Calculated properties

## monoclinic TiSi2O6 [C2, monoclinic]
HSE06 results
theoretical smallest valence-to-conduction band separation at the same k-point: 6.18 eV

## Sr6Zn3Ga2Ge2Se16 [I213]
HSE06 results
theoretical smallest valence-to-conduction band separation at the same k-point: 2.60 eV

## monoclinic GaSi4H3Se [P2_1/m, monoclinic]
HSE06 results
theoretical smallest valence-to-conduction band separation at the same k-point: 2.49 eV

## rhombohedral Sr4PdSe3 [R-3m, rhombohedral]
r²SCANh results
theoretical smallest valence-to-conduction band separation at the same k-point: 1.58 eV
theoretical electronic band gap E_g with SOC included: 1.51 eV
theoretical density: 4.70 g/cm³
energy above the lowest-energy combination of other phases: 63 meV/atom

## orthorhombic CuInS2 [Pna2_1, orthorhombic]
HSE06 results
theoretical smallest valence-to-conduction band separation at the same k-point: 1.34 eV
theoretical density: 4.67 g/cm³
energy above the lowest-energy combination of other phases: -76 meV/atom
experimental value: CuInS2 (I-42d): band gap = 1.55 eV (bulk); CuInS2 (chalcopyrite, I-42d): density = 4.71 g/cm³

## trigonal NiTa2O6 [P321, trigonal]
r²SCANh results
theoretical smallest valence-to-conduction band separation at the same k-point: 4.15 eV
theoretical electronic band gap E_g with SOC included: 4.01 eV
theoretical density: 8.78 g/cm³
energy above the lowest-energy combination of other phases: -39 meV/atom

## La3MgAlS7 [P63]
HSE06 results
theoretical smallest valence-to-conduction band separation at the same k-point: 3.60 eV
theoretical electronic band gap E_g with SOC included: 3.26 eV

## tetragonal LiAc2AgO4 [P4/mmm, tetragonal]
HSE06 results
theoretical smallest valence-to-conduction band separation at the same k-point: 3.35 eV
theoretical electronic band gap E_g with SOC included: 2.07 eV

## orthorhombic SnO(SO4) [Pnna, orthorhombic]
HSE06 results
theoretical smallest valence-to-conduction band separation at the same k-point: 4.74 eV
theoretical density: 3.33 g/cm³

## Mg7Ni4V4O17 [P-1]
HSE06 results
theoretical smallest valence-to-conduction band separation at the same k-point: 2.89 eV
theoretical density: 4.71 g/cm³
energy above the lowest-energy combination of other phases: 59 meV/atom

## tetragonal RaBa12O6(O2)7 [I4/mmm, tetragonal]
HSE06 results
theoretical smallest valence-to-conduction band separation at the same k-point: 3.24 eV
theoretical electronic band gap E_g with SOC included: 2.85 eV

## rhombohedral ThNF [R-3m, rhombohedral]
r²SCAN+rVV10 results
theoretical smallest valence-to-conduction band separation at the same k-point: 2.55 eV
experimental value: band gap = 3.0 eV (approximate experimental value)

## orthorhombic Li2NiTeO6 [Pnn2, orthorhombic]
HSE06 results
theoretical smallest valence-to-conduction band separation at the same k-point: 2.96 eV
theoretical electronic band gap E_g with SOC included: 2.73 eV

## orthorhombic Mg3CdV2F12 [Cmm2, orthorhombic]
r²SCAN+U results
theoretical smallest valence-to-conduction band separation at the same k-point: 1.48 eV
theoretical electronic band gap E_g with SOC included: 1.48 eV

## tetragonal Li2SrGeTe4 [I-42m, tetragonal]
HSE06 results
theoretical smallest valence-to-conduction band separation at the same k-point: 0.74 eV
theoretical electronic band gap E_g with SOC included: 0.74 eV

## monoclinic FeCrO(PO4) [C2/c, monoclinic]
r²SCAN+U results
theoretical smallest valence-to-conduction band separation at the same k-point: 1.97 eV

## NaCaAlTeO6 [P21]
HSE06 results
theoretical smallest valence-to-conduction band separation at the same k-point: 4.35 eV

## Mg3V2O5 [C2/m]
r²SCANh results
theoretical smallest valence-to-conduction band separation at the same k-point: 3.31 eV
theoretical density: 4.45 g/cm³

## monoclinic Zn3Rh2TiO8 [C2/m, monoclinic]
HSE06 results
theoretical smallest valence-to-conduction band separation at the same k-point: 2.90 eV
theoretical electronic band gap E_g with SOC included: 2.91 eV

## OsPt3Sb3As3Te2 [P21]
HSE06 results
theoretical smallest valence-to-conduction band separation at the same k-point: 0.71 eV
theoretical electronic band gap E_g with SOC included: 0.44 eV

## Tl2CuVSe4 [C2]
r²SCAN+rVV10 results
theoretical smallest valence-to-conduction band separation at the same k-point: 1.26 eV

## monoclinic Bi4Si3O11(O2) [C2, monoclinic]
HSE06 results
theoretical smallest valence-to-conduction band separation at the same k-point: 4.92 eV
theoretical electronic band gap E_g with SOC included: 4.41 eV
theoretical density: 6.43 g/cm³
energy above the lowest-energy combination of other phases: 89 meV/atom

## orthorhombic K2PdAs2 [Cmcm, orthorhombic]
HSE06 results
theoretical smallest valence-to-conduction band separation at the same k-point: 1.60 eV
theoretical electronic band gap E_g with SOC included: 1.53 eV

## NbSbO5 [Cc]
HSE06 results
theoretical smallest valence-to-conduction band separation at the same k-point: 4.17 eV

## orthorhombic TmAgSe2 [P2_12_12_1, orthorhombic]
HSE06 results
remark: 4f levels left out
theoretical smallest valence-to-conduction band separation at the same k-point: 2.05 eV

## β-BiTaO4
HSE06 results
theoretical smallest valence-to-conduction band separation at the same k-point: 4.12 eV
theoretical electronic band gap E_g with SOC included: 3.76 eV
experimental value: band gap = 2.77 eV (powder, UV-visible diffuse reflectance)

## triclinic Ca3Ta2O8 [P-1, triclinic]
HSE06 results
theoretical smallest valence-to-conduction band separation at the same k-point: 5.67 eV
theoretical density: 5.86 g/cm³
energy above the lowest-energy combination of other phases: 22 meV/atom

## wurtzite InSb [P6_3mc, hexagonal]
HSE06 results
theoretical smallest valence-to-conduction band separation at the same k-point: 0.36 eV
experimental value: InSb (F-43m): band gap = 0.17 eV (298 K, direct)

## Lu2O2Se [P63/mmc]
HSE06 results
theoretical smallest valence-to-conduction band separation at the same k-point: 3.01 eV
theoretical electronic band gap E_g with SOC included: 2.83 eV

## monoclinic ordered W0.5Mo0.5Te2 [Pm, monoclinic]
HSE06 results
theoretical smallest valence-to-conduction band separation at the same k-point: 1.38 eV
theoretical electronic band gap E_g with SOC included: 1.00 eV

## orthorhombic LiGaSe2 [Pmc2_1, orthorhombic]
HSE06 results
theoretical smallest valence-to-conduction band separation at the same k-point: 2.46 eV
experimental value: LiGaSe2 (Pna21): band gap = 3.3 eV (powder, diffuse reflectance)

## HfB4O8 [Pnma]
HSE06 results
theoretical smallest valence-to-conduction band separation at the same k-point: 5.84 eV
theoretical density: 5.45 g/cm³
energy above the lowest-energy combination of other phases: 35 meV/atom